We ran r2SCAN meta-GGA on the (01-12) surface of Ni25Si9 [P-3] (no spin) and found that its surface energy is 2.30 J/m2.
We ran HSE06 hybrid DFT on Cu10Hg3Zn2Ge5S20 [C2, No. 5] and found that its computed band-gap energy (incl. SOC) is 1.30 eV.
When BaVTeO6 [P-31c, No. 163] is calculated with r2SCAN meta-GGA, the ΔEf is -2.23 eV atom⁻¹.
When Cs3GeTe3 [C2/c] is calculated with r2SCAN+rVV10, the average volume per atom is 43.5 Å^3/atom. Experiment gives Cs3GeTe3 (C2/c) a volume of 43.44 Å³/atom (diffraction).
We ran r2SCAN meta-GGA on CaAl2Ge2(10-12) surface [P-3m1, No. 164] and found that its surface energy is 0.85 J/m2.
When a V_Cu^0 center in Rb2Cu2ThS4 [C2/m, No. 12] is calculated with r2SCAN meta-GGA, the change in net magnetic moment per vacancy is 0.02 μ_B.
We ran r2SCAN+rVV10 on Ag2HgSnTeSe3 [Cm, No. 8] and found that its volumetric mass density is 6.46 g/cm^3, its energy above the lowest-energy combination of other phases is 31 meV atom⁻¹ and its E_coh is 2.85 eV atom⁻¹.
We ran r2SCAN meta-GGA on the (110) surface of Ca2Ga3 [Fdd2] and found that its surface energy is 0.86 J/m2.
We ran r2SCAN+rVV10 on β-Mg2P2O7 [C2/m] and found that its ΔEf is -2.81 eV atom⁻¹.
We ran r2SCAN+rVV10 on TlBi3O4Cl2 [Amm2, No. 38] and found that its elongation of the crystal's equilibrium form is 1.01 and its relative area of the most exposed facet family in the Wulff construction is 26 %.
We ran r2SCAN+rVV10 on Hg8Cd23ReTe32 [P-42m, No. 111] and found that its average volume per atom is 34.5 Å^3/atom.
When CuGePSe [Pmm2] (no spin) is calculated with r2SCAN meta-GGA, the average volume per atom is 20.4 Å^3/atom.
When Mg3CdGa8Sn4N16 [I-4m2, No. 119] is calculated with r2SCANh, the average volume per atom is 12.7 Å^3/atom.
We ran r2SCAN meta-GGA on the (10-12) surface of Sb3Te2 [P-3m1] (remark: perhaps lowered by a distortion) and found that its surface energy is 0.31 J/m2.
When In2O2(TeO3) [P2_1/c, No. 14] is calculated with r2SCAN meta-GGA, the shear modulus G is 42 GPa and the E-modulus is 106 GPa.
When CaPd2Ge2(104) surface [I4/mmm, No. 139] is calculated with r2SCAN meta-GGA, the surface energy is 0.96 J/m2.
When Y16CuRu15O48 [P-1] is calculated with r2SCAN meta-GGA (remark: the magnetic order is undecided), the net magnetic moment μ is 0.21 Bohr magnetons per atom.
When MnPt8 [I4/mmm] is calculated with r2SCAN meta-GGA, the average volume per atom is 15.1 Å^3/atom.
When Li4Cu3Ni3Te2O16(100) surface [Cm, No. 8] is calculated with r2SCAN meta-GGA, the surface energy is 0.85 J/m2.
We ran a hydrogen-like model (on r2SCAN+rVV10's band mass) on a H_i center in Tl2HfO3 [P2_1/m, No. 11] (remark: a hydrogen-like estimate) and found that its ionisation energy of the defect's deepest level with respect to the nearer band edge (HSE06) is 0.01 eV and its interstitial H donor level below the CBM (HSE06) is 0.01 eV.
We ran r2SCAN meta-GGA on MgHgSi2P4 [I-4, No. 82] and found that its average volume per atom is 21.0 Å^3/atom.
When La4AsTe3 [Cmmm, No. 65] is calculated with r2SCAN meta-GGA, the average volume per atom is 33.2 Å^3/atom.
When Cd4ZnS5(130) surface [I-4, No. 82] is calculated with r2SCAN meta-GGA, the surface energy is 0.63 J/m2.
When P on S's site in Mg2Cd3TeS4 [I-4m2] is calculated with the study of a defect (r2SCAN+rVV10, against HSE06's band edges, with one trapped carrier's self-interaction removed), the defect formation energy (DFE) with EF at the center of the band gap, under defect-favoring growth conditions is 0.98 eV and the formation energy of the defect on its preferred site (Fermi level at midgap, most favourable chemical potentials) is 0.98 eV.